Calculated properties

Formula, Symmetry, System, Functional, Remark, Result, lab value
Sr2ScTaO6, P4/mmm, -, GGA-PBEsol, -, "calculated direct gap E_g,dir 1.438 eV", -
BaLaCu2O6, P4/mmm, -, SevenNet-0 (machine-learned potential), -, lowest ω_opt(Γ) (< 0 if imaginary) 76.27 cm⁻¹, -
ordered Ge2.5Sn0.5N4, Pm, -, PET-OMAD-S (machine-learned potential), -, average volume per atom 13.0 Å³/atom, -
Mn2OS, P-6m2, at a pressure of 10 GPa, GGA-PBEsol, -, DOS within ~0.2 eV of E_F 0.621 states/eV per atom; average band velocity magnitude at E_F 2.842 10⁵ m/s; spin polarisation near the Fermi level -49.56 %; largest local magnetic moment (spin contribution) 2.105 μ_B, -
EuIr12B6, R-3m, -, PBE+U, -, average volume per atom 13.2 Å³/atom, -
tetragonal Pt2Si, -, +1.5% axial strain in the [001] direction, GGA-PBE, -, DOS within ~0.2 eV of E_F 0.248 states/eV per atom; average band velocity magnitude at E_F 10.76 10⁵ m/s; E_strain 1.850 meV atom⁻¹; uniaxial stress σ (positive in tension) 2.582 GPa, -
ordered Mo0.75W0.25S2, Imm2, -, GFN1-xTB (tight binding), doubtful: it relaxed to a cell whose proportions differ from the given one's by over 8%; without LO-TO splitting, highest optical phonon frequency at Γ 429 cm⁻¹, -
ordered ZnS0.625Se0.375, P3m1, "under biaxial strain of +2% in the (0001) plane, other dimensions fixed", r²SCAN, -, average nearest-neighbor distance 2.381 Å; shortest Zn–neighbor distance in the first coordination shell 2.346 Å; longest Zn bond length in the first coordination shell 2.477 Å, -
PdCoOS, R3m, +2% biaxial strain parallel to (11-20), GGA-PBE, -, calculated energy band gap 0.00 eV, -
Cu2O, Pn-3m, -1.5% axial strain in the [111] direction, PET-OMat-S (machine-learned potential), -, lowest ω_opt(Γ) (< 0 if imaginary) 30.63 cm⁻¹, -
CuInSnO4, Pmc21, at 7.5 GPa, GGA-PBEsol, -, DOS within ~0.4 eV of E_F 0.181 states/eV per atom, -
cinnabar (HgS), P3221, -1% biaxial strain parallel to (0001), PET-OMat-S+D3(BJ) (machine-learned potential), -, average volume per atom 23.4 Å³/atom, unstrained HgS (P3221): volume = 23.55 Å³/atom (diffraction)
alpha-cristobalite SiO2, -, "[001] axis strained by -1.5%, remaining dimensions unchanged", MACE-MPA-0+D3(BJ) (machine-learned potential), -, E_strain 0.513 meV atom⁻¹; uniaxial stress σ (positive in tension) -0.778 GPa, -
YScInN3, C2/m, at a pressure of 16 GPa, r²SCAN, -, average volume per atom 12.1 Å³/atom, -
Cs2LiVP2, Ibam, -, GGA-PBE, -, average volume per atom 36.8 Å³/atom, -
cubic InAs, F-43m, +0.75% biaxial strain parallel to (110), r²SCAN, without LO-TO splitting, highest optical phonon frequency at Γ 207 cm⁻¹, "unstrained InAs (zincblende, F-43m): highest zone-centre phonon = 217.4 cm⁻¹ (300 K, polarized micro-Raman)"